CsNaCl2 in R-3m by PBE => static relative permittivity 7.8
Pb2FeNbO6 in P4/mmm, +1.6% uniaxial strain along [001], other dimensions held by LDA => magnetic moment 0.36 Bohr magnetons per atom
face-centered cubic Ru by PBEsol => average DOS within approximately ±0.2 eV of the Fermi level 1.045 states/eV per atom, Fermi-surface average of v$_{F}$ 6.957 10⁵ m/s, G$_{VRH}$ 208.0 GPa, Young's modulus (Voigt–Reuss–Hill average) 519.0 GPa, C11 525.2 GPa, C12 251.1 GPa; vs experiment: Ru (hcp, P63/mmc): shear modulus = 171 GPa (298 K, approximate), Young's modulus = 422 GPa
Hg4PbSiP4 in Amm2, at 1 GPa by PBEsol => volume 22.5 Å3/atom
SiO2 in Ima2, +2% biaxial strain in the (001) plane by WC => calculated smallest valence-to-conduction band gap at the same k-point 6.658 eV; vs experiment: unstrained SiO2 (P42/mnm): optical gap = 8.75 eV (single crystal, 290 K, optical absorption threshold)
Hf1 O6 Pb2 Sn1 in No. 123 by HSE06@PBE => calculated smallest valence-to-conduction band gap at the same k-point 3.659 eV
Al2 N3 Sc1 in No. 8, +2.4% uniaxial strain along [100] by HSEsol => calculated VBM–CBM gap 4.71 eV
Sr2MnFeO6 in P4/mmm, +1.5% biaxial strain in the (001) plane by LDA (remark: doubtful) => average DOS within approximately ±0.2 eV of the Fermi level 0.342 states/eV per atom, near-E$_{F}$ spin polarization 38.94 %
Fe1 N3 Sr3 in No. 176, on the lattice of Ba3FeN3 by PBE (remark: doubtful) => average DOS within approximately ±0.4 eV of the Fermi level 0.226 states/eV per atom
Ca2 Cl2 Cu1 O2 in No. 139, +1% biaxial strain in the (001) plane by LDA => volume 15.0 Å3/atom; vs experiment: unstrained Ca2 Cl2 Cu1 O2 (I4/mmm): volume = 15.99 Å³/atom (diffraction)
LaFe2 in Fd-3m, no spin by PBEsol => average DOS within approximately ±0.2 eV of the Fermi level 2.542 states/eV per atom
TiZrO4 in I-4m2 by GW (G0W0 from PBE) => calculated VBM–CBM gap 3.75 eV; vs experiment: TiZrO4 (alloy, Pbcn): band gap = 3.65 eV (diffuse reflectance at room temperature)
WS2, sheet by LAK => lowest ω$_{opt}$(Γ) (< 0 if imaginary) 293.1 cm-1
NbMoCN in P3m1 by PBE => volume 10.7 Å3/atom
Ge1 Mn1 Te4 Tl2 in No. 121 by PBEsol => volume 29.4 Å3/atom; vs experiment: volume = 30.70 Å³/atom (175 K, diffraction)
β-Ge$_{3}$N$_{4}$, started as P63/m by PBE => volume 12.7 Å3/atom